Simulation summary

compound, space group, case, functional, remark, result, measured
skippenite (Bi2Se2Te), R-3m, +1.2% uniaxial strain along [0001], rVV10, -, calculated lowest direct band-gap energy E_dir 0.478 eV, "unstrained Bi2Se2Te (alloy, R-3m): band gap = 0.25 eV (ARPES at 10-80 K)"
Ge4Si5C3, P3m1, -, LAK, -, calculated E_g 0.0 eV, -
YPtAu4, F-43m, -, LDA, -, volume 18 Å3/atom, -
MgTlSbBr₆, #149, -, DD-r²SCANH, -, calculated E_g 3.9 eV, -
B11 TiAu, P4/nmm, +1% biaxial strain in the (001) plane, PBEsol, -, volume 17 Å3/atom, unstrained TiAu (Pm-3m): volume = 17.23 Å³/atom (diffraction)
Mn₄WV, #164, -, MACE-MPA-0 (machine-learned potential), without LO-TO splitting, highest Γ-point phonon frequency 285 cm-1, -
Au3Ag, I4/mmm, -, PBEsol, -, θ_D from elastic constants 175.4 K, -
Al₁₀TiTa, #148, -1% equibiaxial strain in (112̄0), r2SCAN, -, volume 16 Å3/atom, -
Co₂Ru₁₀Mo₃Ta, #139, under 7.5 GPa, N12, -, volume 13 Å3/atom, -
La2MoO6, I-42m, -, PBEsol, doubtful, m_e* 1.98 m_0, -
Pt10PbSi, Pmmm, -, r2SCAN, -, bulk modulus B_0 228 GPa, -
ZrTi5AlAs2, Amm2, on the lattice of Hf5ZrAlAs2, OFR2, -, calculated E_g 0.0 eV, -
Pd₂Lu₂Li₂SiGe, #160, -, HSE06, -, m_e* 0.32 m_0, -
PdFr₂F₅, #123, -1% equibiaxial strain in (001), r2SCAN, -, lattice constant a 6.480 angstrom; cell parameter along the c axis 4.342 angstrom; theoretical density 5.897 g/cc; avg. NN distance r_NN 2.293 angstrom; shortest Pd nearest-neighbour distance 1.965 angstrom; longest Pd bond length in the first coordination shell 2.171 angstrom, -
TaNa₂CsSe₃O, #8, under 3 GPa, RS-DDH, -, calculated lowest direct band-gap energy E_dir 4.205 eV, -
ZnPb₄Se₅, #166, -, GFN1-xTB (tight binding), -, volume 25 Å3/atom, -